First-principles data

formula & space group & system & functional & remark & result & experiment \\
\hline
hexagonal Mg14NiSn & P-6m2 & C_i^{0} center, 32-atom host supercell & vdW-DF2 & doubtful: the cells may differ in a second way, such as a distortion that only some of them made, so their differences needn't come from the stated change & average DOS within approximately ±0.4 eV of the Fermi level 0.381 states/eV per atom & - \\
rhombohedral Cu3O6Ru & R-3 & - & DFT-PBEsol & - & average DOS within approximately ±0.4 eV of the Fermi level 0.629 states/eV per atom; spin polarization P close to the Fermi level 6.67 %; largest local magnetic moment (spin contribution) 0.661 μ_B & - \\
rhombohedral Al4AuCaGe2 & R-3m & - & DFT-PBEsol & - & average DOS within approximately ±0.4 eV of the Fermi level 0.199 states/eV per atom & - \\
orthorhombic BRu & Immm & Fe_Ru center, Fe doping level: 12.5% & r2SCAN+SOC & - & average DOS within approximately ±0.4 eV of the Fermi level 0.343 states/eV per atom & - \\
hexagonal CaSiZn & P6_3/mmc & Va_Ca^{0} center, 54-atom host supercell & DFT (r2SCAN) & doubtful & average DOS within approximately ±0.4 eV of the Fermi level 0.188 states/eV per atom & - \\
monoclinic CoNiZr2 & P2_1/m & Al_Co center, Al doping level: 25% & DFT (r2SCAN) & - & average DOS within approximately ±0.4 eV of the Fermi level 0.721 states/eV per atom & - \\
rhombohedral Au12InSi & R-3 & - & DFT (LDA) & - & average DOS within approximately ±0.4 eV of the Fermi level 0.279 states/eV per atom & - \\
monoclinic S2SeSiY4 & P2/m & N_S center (site 1 of 2), N doping level: 25% & HSE03 & - & average DOS within approximately ±0.4 eV of the Fermi level 0.274 states/eV per atom & - \\
Ni2MoGe3 & Pmc21 & Al substituting for Ge (next to 4 Mo and 2 Ni), 1 in 12 & HSE03 & - & average DOS within approximately ±0.4 eV of the Fermi level 0.228 states/eV per atom & - \\
trigonal Ni3Pt2Sn4 & P3m1 & - & r2SCAN+rVV10 & - & average DOS within approximately ±0.4 eV of the Fermi level 0.418 states/eV per atom & - \\
orthorhombic FeLaO3 & Imma & - & DFT (r2SCAN) & - & average DOS within approximately ±0.4 eV of the Fermi level 0.185 states/eV per atom; spin polarization P close to the Fermi level -32.43 %; largest local magnetic moment (spin contribution) 4.037 μ_B & FeLaO3 (Pnma): ordered moment = 3.77 μB (powder, for Fe, time-of-flight neutron diffraction) \\
tetragonal AgAl4Cu3La2 & P-4m2 & Va_Al^{0} center (site 3 of 3), 30-atom host supercell & hybrid DFT (HSE06) & - & average DOS within approximately ±0.4 eV of the Fermi level 0.508 states/eV per atom & - \\
trigonal As2LaMg2 & P-3m1 & K_La center, 1/9 substitution & DFT (r2SCAN) & - & average DOS within approximately ±0.4 eV of the Fermi level 0.305 states/eV per atom & - \\
Sn4S2OSe3Te2 & Pm & - & DFT (r2SCAN) & - & average DOS within approximately ±0.4 eV of the Fermi level 0.212 states/eV per atom & - \\
orthorhombic GaMg14Sn & Amm2 & Ga_Mg^{0} center (site 2 of 7), 32-atom host supercell & DFT (LDA) & - & average DOS within approximately ±0.4 eV of the Fermi level 0.360 states/eV per atom & - \\
monoclinic Cu2Te3Zr & C2/m & - & DFT-PBEsol & - & average DOS within approximately ±0.4 eV of the Fermi level 0.155 states/eV per atom & - \\